{"compound": "Bi1 Sb1 Sc2", "space_group": "P6₃/mmc, #194", "system": "ε_biax = +0.5% in the (0001) plane", "method": "BEEF-vdW", "volume per atom [Å³ per atom]": 27.2}
{"compound": "rock-salt CaO", "space_group": "Fm-3m", "system": "+3.6% shear strain between [110] and [001]", "method": "DFT-r2SCAN", "theoretical minimum direct band gap [eV]": 4.506, "experiment": "unstrained CaO (NaCl type, Fm-3m): smallest direct gap = 6.88 eV (single crystal, 2 K, direct gap at X point)"}
{"compound": "Ca1 I6 Rb1 Sb1", "space_group": "P312, #149", "method": "DFT-PBEsol", "E_f [eV atom⁻¹]": -1.22}
{"compound": "Au2 S2 Si1 Te2 Zn1", "space_group": "C2, #5", "method": "DFT-PBEsol", "Debye temperature from elastic constants [K]": 191.5}
{"compound": "ordered In₀.₄Ga₀.₆N", "space_group": "Imm2, #44", "method": "DFT-r2SCAN", "theoretical band-gap energy [eV]": 0.81, "experiment": "In0.4Ga0.6N (alloy, P63mc): band gap = 2.05 eV (film, optical transmission)"}
{"compound": "CO₂ (carbon dioxide)", "space_group": "R-3c, #167", "system": "at p = 3 GPa", "method": "PET-OMAD-S+D3(BJ) (machine-learned potential)", "volume per atom [Å³ per atom]": 11.7, "experiment": "CO2 (Pa-3) at ambient pressure: volume = 14.82 Å³/atom (150 K, diffraction)"}
{"compound": "TaPd2Ni", "space_group": "P4/mmm", "system": "-1.2% biaxial strain in the (001) plane", "method": "DFT-HSE06", "volume per atom [Å³ per atom]": 14.1}
{"compound": "Cd5 S1 Se5 Zn1", "space_group": "R3, #146", "system": "ε_biax = +1% in the (0001) plane", "method": "DFT-r2SCAN", "strain energy [meV atom⁻¹]": 1.544, "mean in-plane stress (negative in compression) [GPa]": 0.900}
{"compound": "Cd1 Hg3 S1 Te3", "space_group": "Amm2, #38", "method": "GAM", "E_f [eV atom⁻¹]": -0.11}
{"compound": "Bi1 Mg1 O3", "space_group": "R-3, #148", "method": "DFT-r2SCAN", "harmonic average of the effective mass of holes over crystal directions [m_e]": 1.720}
{"compound": "Ag1 Li1 Mg1 Se4 Ti1", "space_group": "I-4, #82", "method": "PBEsol+DMFT", "largest lasting magnetic moment of any d shell in the paramagnetic regime [μB]": 0.000, "instantaneous d-shell moment (maximum over sites) [μB]": 1.478}
{"compound": "C15 NbCr₂", "space_group": "Fd-3m, #227", "method": "rVV10", "density of electronic states g(E) within roughly 0.2 eV on either side of the Fermi level [states/eV per atom]": 1.222}
{"compound": "Cd6 S1 Se7 Zn2", "space_group": "P3m1, #156", "method": "DFT (LDA)", "volume per atom [Å³ per atom]": 25.5}
{"compound": "Cu2 Hf1 P2", "space_group": "P-3m1, #164", "method": "DFT-PBEsol", "remark": "without LO-TO splitting", "highest Γ-point phonon frequency [cm-1]": 357}
{"compound": "Ta1 W4", "space_group": "R-3m, #166", "method": "DFT (LDA)", "theoretical band-gap energy [eV]": 0.00}
{"compound": "CaSn2", "space_group": "P-3m1", "system": "+3% uniaxial strain along [11-20]", "method": "DFT-r2SCAN", "min. optical phonon freq. at Γ (imag. as negative) [cm-1]": 127.2}